DFT results

With HSE06 hybrid DFT, we obtain for AuCl3 (P21/c) a calculated direct gap Eg^dir of 2.52 eV.
With HSE06 hybrid DFT, we obtain for Na5Ti3O8 (F222) a calculated direct gap Eg^dir of 0.72 eV.
Calculations on NbI5 (P63/mmc) with HSE06 hybrid DFT yield a calculated direct gap Eg^dir of 1.90 eV.
With HSE06 hybrid DFT, we obtain for KYS2 (R-3m) a calculated direct gap Eg^dir of 4.11 eV, a density ρ of 3.08 g cm⁻³ and a formation energy ΔEcp relative to the most competing phases of -197 meV per atom.
Experiment gives SnO2 (Pbcn) a band gap of 3.74 eV (film, optical transmission). With HSE06 hybrid DFT, we obtain for alpha-PbO2-type tin(IV) oxide (Pbcn) a calculated direct gap Eg^dir of 3.13 eV.
Calculations on Nd3HO4 (Pmma) with HSE06 hybrid DFT (remark: 4f levels left out) yield a calculated direct gap Eg^dir of 3.52 eV.
With r2SCAN meta-GGA, we obtain for Sm3MnPO3Te (P4/nmm) (remark: 4f levels left out) a calculated direct gap Eg^dir of 1.31 eV.
Experiment gives K2CO3 (P21/c) a density of 2.4 g/cm³. With r2SCAN0, we obtain for β-salt of tartar a calculated direct gap Eg^dir of 6.86 eV and a density ρ of 2.49 g cm⁻³.
With r2SCAN meta-GGA, we obtain for manganese metagermanate (MnGeO3) (C2/c) a calculated direct gap Eg^dir of 1.25 eV.
Calculations on RbIn5S8 (C2/m) with HSE06 hybrid DFT yield a calculated direct gap Eg^dir of 2.54 eV.
With HSE06 hybrid DFT, we obtain for AcAuUO6 (I-4) a calculated direct gap Eg^dir of 3.40 eV.
Calculations on aluminium antimonate (AlSbO4) (P-421m) with HSE06 hybrid DFT yield a calculated direct gap Eg^dir of 3.66 eV.